DFT results

orthorhombic Si3CGe2 in Imm2, -2% [010] uniaxial strain by DFT-PBE -> first-shell Ge bond distance (max.) 2.399 angstrom, average strain perpendicular to the loading direction 0.414 %
spinel MnCr2S4 in Fd-3m by r²SCAN+rVV10 (remark: not the ground state) -> calculated bandgap 1.07 eV
monoclinic PtNi3GeSi3 in Pm, -1% [100] uniaxial strain by DFT-r2SCAN -> density of states within about 0.2 eV of the Fermi energy 0.278 states/eV per atom, strain energy 0.850 meV/atom, uniaxial tensile stress (negative in compression) -2.063 GPa
EuBi3 in P4/mmm, +1.5% biaxial strain in the (001) plane by AM05+U -> density of states within about 0.4 eV of the Fermi energy 0.546 states/eV per atom, largest single-site spin moment (m_max) 6.767 μ_B
Rb5Cl3Br2 in Immm by PET-OMat-S (machine-learned potential) -> K_0 13 GPa
trigonal ZrCr2MoN4 in P3m1, P3m1 configuration, 12% heteroatomic pairs by DFT-PBEsol (remark: not the ground state; doubtful: the run may have ended in a false, metastable or unconverged electronic or spin state) -> density of states within about 0.4 eV of the Fermi energy 0.587 states/eV per atom
tetragonal Bi2OSCl2 in P-4m2 by PBE+D3(BJ) -> theoretical density 6.861 g/cm³, mean NN distance 2.775 angstrom, cell length a 4.208 angstrom, cell length c 7.341 angstrom, mean distance d_avg of the 13 nearest atoms from the Cl site 3.385 angstrom
TaNbCo6 in P4/mmm by WC -> density of states within about 0.2 eV of the Fermi energy 1.017 states/eV per atom
YSc2InN4 in I4/mmm by r²SCAN+SOC -> electron band mass 0.36 m_e
monoclinic In4Te2SeS in Cm by HSE06@PBE -> calculated direct band gap 0.818 eV
monoclinic Sc2GaIn3N6 in Cm, (100)-plane biaxial strain: -2% by PET-OMat-S+D3(BJ) (machine-learned potential) -> V/N 11.5 Å^3/atom
SrTiO3 in R3m, on the lattice of BaTiO3 by DFT-PBEsol -> wavenumber of the lowest-lying optical phonon at the Brillouin zone centre (negative if imaginary) 93.90 cm⁻¹, average high-frequency dielectric constant 5.535, directionally averaged long-wavelength refractive index 2.353, Δn (n_e − n_o) -0.127 [measured: unstrained SrTiO3 (Pm-3m): refractive index 2.3853 (at 640 nm); unstrained SrTiO3 (cubic perovskite, Pm-3m): electronic permittivity 5.1 (single crystal, ellipsometry); unstrained SrTiO3 (phase not stated): size of the birefringence 0.0024 (single crystal, fully 18O-substituted, approximate low-temperature maximum, under 1.40 kV/cm along [110], rotating analyzer)]